First-principles data

- BaAu2Sn2 (space group I4/mmm), [110]–[001] shear strain: +1.5%: HSE06 average DOS within approximately ±0.2 eV of the Fermi level 0.386 states/eV per atom, strain energy 0.502 meV atom⁻¹, σ_shear 0.426 GPa
- RbLiSnCl6 (space group P312), (0001) in-plane biaxial strain of -0.8%: PBEsol strain energy 0.321 meV atom⁻¹, mean in-plane stress σ∥ (positive = tensile) -0.220 GPa
- Sr2ZnTe2F2 (space group P-4m2): LDA theoretical VBM–CBM gap 1.5 eV
- Pt4Pd3In (space group I4/mmm), in the Pt4Pd3Al lattice: PBEsol average DOS within approximately ±0.2 eV of the Fermi level 1.188 states/eV per atom
- Te4As3PCl4 (space group P3m1): PBEsol+D3 energy of mixing ΔE_mix (reference states: TeAsCl and TePCl, both in space group P3m1) 1.637 meV atom⁻¹
- LaAuSe2 (space group Pnnm), (010) in-plane biaxial strain of -4.5%: WC volume 26 Å^3/atom
- strontium dioxide (space group Immm): MACE-MPA-0 (machine-learned potential) (remark: without LO-TO splitting) ω_max(Γ) 849 cm-1; vs experiment: SrO2 (I4/mmm): highest zone-centre phonon = 865 cm⁻¹ (powder, Raman)
- silver indium ditelluride (space group I-42d), (100) in-plane biaxial strain of -2.4%, no out-of-plane cell relaxation: PBEsol (remark: without LO-TO splitting) ω_max(Γ) 178 cm-1; vs experiment: unstrained AgInTe2 (I-42d): highest zone-centre phonon = 168 cm⁻¹ (far-infrared reflectivity)
- MnRuNiAl (space group F-43m): PBEsol Debye temperature (elastic) 500.2 K
- cubic titanium disulphide (space group Fd-3m): WC (remark: doubtful: it includes the strain energy of another functional's geometry) ΔHf -1.4 eV per atom; vs experiment: TiS2 (α, P-3m1): formation enthalpy = -97.3 kcal/mol (298 K)
- Sb8Te5S7 (space group Pm): rev-vdW-DF2 (remark: doubtful: it includes the strain energy of another functional's geometry) ΔHf -0.2 eV per atom
- CaLaFe2C2 (space group Imma): HSE06 ΔHf 0.3 eV per atom
- anatase hafnium(IV) oxide, uniaxial strain ε = -2% along [001]: r2SCAN minimum optical phonon frequency ω_min at the Γ point (imaginary modes negative) 120.3 cm-1, κl,avg (300 K) 20.02 W/m·K, κph(300 K) perpendicular to the c axis 24.55 W/m·K, κL along the c axis at 300 K 10.96 W/m·K, average κL at 300 K (isotopically pure) 20.12 W/m·K; vs experiment: unstrained HfO2 (monoclinic, P21/c): thermal conductivity = 1.14 W/(m K), thermal conductivity = 1.67 W/(m K) (311 K); unstrained HfO2 (phase not stated): thermal conductivity = 1.14 W/(m K) (298 to 698 K)
- WMoIrNi (space group Pmmm): HSE06 (remark: without LO-TO splitting) ω_max(Γ) 234 cm-1
- KNaIn2IBr3 (space group Pm): PBEsol average high-frequency dielectric constant 4.249, directionally averaged long-wavelength refractive index 2.061
- Ba2Zn2OSe2F2 (space group I4/mmm): HSE06 B0 66 GPa
- L12 TiPt3, ε = +2% along [111], all other strain components zero: HSE06 minimum optical phonon frequency ω_min at the Γ point (imaginary modes negative) 87.59 cm-1
- Heusler Co2MnTi (space group Fm-3m): PET-OMat-S (machine-learned potential) ΔHf -0.3 eV per atom
- FeGa2Al6 (space group P-62m): HISS (remark: without LO-TO splitting) ω_max(Γ) 323 cm-1
- MgHfIr2 (space group Fm-3m): RPA@r2SCAN ΔHf -0.9 eV per atom
- BaNiRhGe2 (space group I-4m2): r2SCAN 300 K lattice-scattering resistivity in the basal plane 34.62 micro-ohm cm, c-axis electron-phonon resistivity at 300 K 106.6 micro-ohm cm, λe-ph 0.455, electron mean free path at 300 K 4.245 nm
- CrFePt2 (space group I-4m2): PBEsol+SOC net magnetic moment μ 0.1 μB per atom
- Cs3AuI2 (space group I4/mmm): PBEsol volume 53 Å^3/atom
- RhCu2Al (space group F-43m): PBEsol ΔHf -0.4 eV per atom
- Cs3TeO4F (space group P-43m), (111) in-plane biaxial strain of -1.5%: HSEsol+SOC theoretical VBM–CBM gap 5.0 eV
- ScCuSnS3 (space group P21/m): PBEsol (remark: doubtful) average high-frequency dielectric constant 12.79, directionally averaged long-wavelength refractive index 3.576
- TaIrAl (space group Imma): r2SCAN+rVV10 average DOS within approximately ±0.2 eV of the Fermi level 0.786 states/eV per atom
- W2RuNi (space group Pmm2), uniaxial strain ε = -1% along [001]: PBEsol (remark: without LO-TO splitting) ω_max(Γ) 242 cm-1
- TlInO2 (space group R-3m): PBEsol+D3 volume 15 Å^3/atom
- SrPb5Te6 (space group C2/m), under an applied pressure of 4.5 GPa: PBEsol (remark: without LO-TO splitting) ω_max(Γ) 149 cm-1
- cooperite (platinous sulfide), (100) in-plane biaxial strain of -4.5%: r2SCAN minimum optical phonon frequency ω_min at the Γ point (imaginary modes negative) 107.2 cm-1
- Nb4Ru (space group R-3m): PET-OMat-S (machine-learned potential) elastic tensor component C44 77.29 GPa, highest Γ-point phonon frequency of the simulation cell 234.2 cm-1, VRH Poisson's ratio 0.355, vL (polycrystal) 5.547 km/s, transverse sound velocity vt of the polycrystalline aggregate 2.632 km/s, Debye temperature (elastic) 340.9 K; vs experiment: Nb0.8Ru0.2 (alloy, Im-3m): Debye temperature = 330 K